DFT-r2SCAN run on tantalum vanadium carbide TaVC2 (#166) finished: volume = 10 Å³/atom
DFT-r2SCAN run on CuBC4N4 (P-43m) finished: volume = 16 Å³/atom
r2SCAN+rVV10 run on H2LiP (#70) finished: volume = 14 Å³/atom
r2SCAN+rVV10 run on NaMgSb (P4/nmm) finished: volume = 27 Å³/atom [observed: volume = 27.57 Å³/atom (diffraction)]